{"formula": "AlAu5Mg", "sg": "No. 123", "xc": "r²SCAN", "a-axis length [Å]": 4.217, "unit-cell edge length c [Å]": 7.001}
{"formula": "kesterite CZGeS", "sg": "No. 82", "case": "Sc_Cu center (site 1 of 2), 1 in 8", "xc": "r²SCAN", "a-axis length [Å]": 5.373, "unit-cell edge length c [Å]": 10.70, "average bond length at the dopant site (4 nearest neighbors) [Å]": 2.450, "change in cell volume per atom [%]": 4.159}
{"formula": "ZrS (zirconium monosulfide)", "sg": "No. 129", "xc": "r²SCAN", "a-axis length [Å]": 3.601, "unit-cell edge length c [Å]": 5.554, "density [g/cm^3]": 5.685, "mean nearest-neighbour distance [Å]": 2.619, "shortest interatomic distance d_min [Å]": 2.619, "experiment": "a = 3.55, c = 6.31 Å (diffraction)"}
{"formula": "Hf3ZrBi2P2", "sg": "P3m1", "xc": "r²SCAN", "a-axis length [Å]": 3.846, "unit-cell edge length c [Å]": 13.39}
{"formula": "Ag6SiSO8", "sg": "No. 141", "case": "Mn_Ag center (4-fold site), 1 in 12", "xc": "r²SCAN", "a-axis length [Å]": 6.906, "unit-cell edge length c [Å]": 18.52, "average bond length at the dopant site (4 nearest neighbors) [Å]": 2.163, "change in cell volume per atom [%]": 1.781}
{"formula": "orthorhombic dibarium silicate", "xc": "r²SCAN", "a-axis length [Å]": 7.519, "unit-cell parameter b [Å]": 5.803, "unit-cell edge length c [Å]": 10.25, "experiment": "a = 7.513, b = 5.772, c = 10.225 Å (diffraction, on the paper's own axes)"}
{"formula": "MnAl (manganese aluminum)", "sg": "No. 123", "xc": "GGA-PBEsol", "a-axis length [Å]": 2.733, "unit-cell edge length c [Å]": 3.410, "experiment": "a = 2.773, c = 3.608 Å (powder, synchrotron X-ray diffraction)"}
{"formula": "Sn3Y2Sb", "sg": "No. 141", "case": "In_Sn center (12-fold site), 1 in 12", "xc": "r²SCAN", "a-axis length [Å]": 4.361, "unit-cell edge length c [Å]": 33.65, "average bond length at the dopant site (12 nearest neighbors) [Å]": 3.413, "change in cell volume per atom [%]": -0.128}